First-principles data

[PBE] Zn2ZrTiO6 (R-3), R-3 order with 0% unlike pairs: volume per atom = 11.4 A^3/atom
[PBE+D3(BJ)] Hf1 Nb1 Se2 Te2 (P3m1, trigonal): volume per atom = 24.8 A^3/atom
[SevenNet-l3i5 (machine-learned potential)] Bi1 Br6 Cs2 Tl1 (Fm-3m, cubic): volume per atom = 44.3 A^3/atom
[GFN1-xTB (tight binding)] S1 Se3 W2 (P3m1, trigonal), uniaxially strained by -0.5% along [1-100]: volume per atom = 18.3 A^3/atom
[PBE] bcc titanium, external pressure of 1.5 GPa: volume per atom = 16.9 A^3/atom [experiment: Ti (Im-3m) at ambient pressure: volume = 17.68 Å³/atom (298 K, diffraction)]
[MACE-MPA-0 (machine-learned potential)] Mo1 O6 W1 (Imma, orthorhombic), uniaxially strained by +0.5% along [010]: volume per atom = 14.6 A^3/atom
[PBE] As2 Ga2 In1 P1 (P3m1, trigonal): volume per atom = 24.7 A^3/atom
[GFN1-xTB (tight binding)] Mo3SnS5Se3 (P3m1), -1% uniaxial strain along [11-20] (remark: doubtful: it relaxed to a cell whose proportions differ from the given one's by over 8%): volume per atom = 18.1 A^3/atom
[PBEsol] SC16 gallium monoarsenide: volume per atom = 20.8 A^3/atom [experiment: GaAs (F-43m): volume = 22.59 Å³/atom (diffraction)]
[PET-MAD-S 1.6 (machine-learned potential)] Ga1 In1 P2 (P3m1, trigonal): volume per atom = 23.0 A^3/atom
[MACE-MPA-0 (machine-learned potential)] lanthanum lutetium oxide (P3m1, trigonal), biaxially strained by +2.4% in the (0001) plane: volume per atom = 15.0 A^3/atom
[rev-vdW-DF2] Ge4 S2 Se1 Te1 (Pm, monoclinic): volume per atom = 23.7 A^3/atom
[CHGNet 0.3.0+D3(BJ) (machine-learned potential)] 1T-HfS2 (P-3m1): volume per atom = 21.8 A^3/atom
[PBE] Tl (Im-3m): volume per atom = 31.3 A^3/atom [experiment: volume = 29.25 Å³/atom (diffraction)]
[PW91] hexagonal rhenium diboride: volume per atom = 9.2 A^3/atom [experiment: volume = 9.08 Å³/atom (diffraction)]
[PET-OMat-S (machine-learned potential)] Fe2 Pd1 Pt1 (Cmmm, orthorhombic): volume per atom = 13.9 A^3/atom
[EAM (force field)] Fe4Co3Pt (Cmmm), +1% uniaxial strain along [010]: volume per atom = 11.5 A^3/atom
[SevenNet-0 (machine-learned potential)] LiCuInGaO4 (P3m1): volume per atom = 12.7 A^3/atom
[PET-MAD-S 1.6+D3(BJ) (machine-learned potential)] trigermanium tetranitride (I-43d, cubic): volume per atom = 11.1 A^3/atom
[SevenNet-0 (machine-learned potential)] C5 Mo2 W3 (Cm, monoclinic), biaxially strained by -0.75% in the (100) plane: volume per atom = 10.5 A^3/atom
[PBEsol] Al2 C4 Ti3 W3 (P3m1, trigonal): volume per atom = 12.0 A^3/atom
[PBEsol] In2 Li1 Rh1 (Fm-3m, cubic): volume per atom = 16.6 A^3/atom
[Tersoff (force field)] ZnO (F-43m), -0.5% biaxial strain in the (111) plane: volume per atom = 11.7 A^3/atom [experiment: unstrained ZnO (P63mc): volume = 11.90 Å³/atom (298 K, diffraction)]
[r2SCAN] Hg1 Mg1 Se2 (P-4m2, tetragonal): volume per atom = 27.8 A^3/atom